Computed values

At the r2SCAN+rVV10 level, sulvanite Cu3NbS4 (P-43m) shows a degree of elongation of the equilibrium particle shape of 1, a flatness of the equilibrium crystal habit of 1, an average surface energy γ_avg of the Wulff particle of 0.684 J/m^2 and a formation energy of a 5 nm nanoparticle of -0.581 eV/atom.
At the HSE06 level, Ag2CdSiSeS3 (Pmn21) shows a calculated direct band gap of 1.90 eV.
At the r2SCAN+rVV10 level, L12 La3In (No. 221) shows a G-modulus of 23 GPa and an E of 57 GPa.
According to HSE06, Mg2CdS3 (No. 12) has a calculated E_g of 2.7 eV.
According to HSE06, a neutral O vacancy (V_O) in CsAsTeO6 (No. 149) (O-rich) has a formation enthalpy of 2.0 eV.
According to r2SCAN, spinel Lu2CdSe4 has a r2SCAN electronic dielectric constant of 6.52.
At the HSE06 level, PbTiO4 (Cmmm) shows an average volume per atom of 12 Å³ per atom.
According to r2SCAN+rVV10, LaPb2Bi2 (No. 63) has a magnetization M of 0.0 Bohr magnetons per atom.
According to r2SCAN, an interstitial Cl atom (Cl_i) in Sr7Nb6O21 (No. 148) has a change in total cell magnetisation on addition of one chlorine atom of 0.00 Bohr magnetons.
According to r2SCAN+rVV10, Y4BiSe2 (No. 63) has an average volume per atom of 27 Å³ per atom.
According to r2SCAN+rVV10, the (110) face of ordered Hg0.125Cd0.875Te (No. 216) has a depth of the conduction band minimum below the vacuum level in semilocal DFT of 4.60 eV and a depth of the valence band maximum below the vacuum level in semilocal DFT of 5.46 eV.
At the G0W0 with spin-orbit coupling level, gallium phosphate (No. 20) shows a calculated E_g of 8.4 eV. As measured, GaPO4 (P3121) has a band gap of 7.1 eV.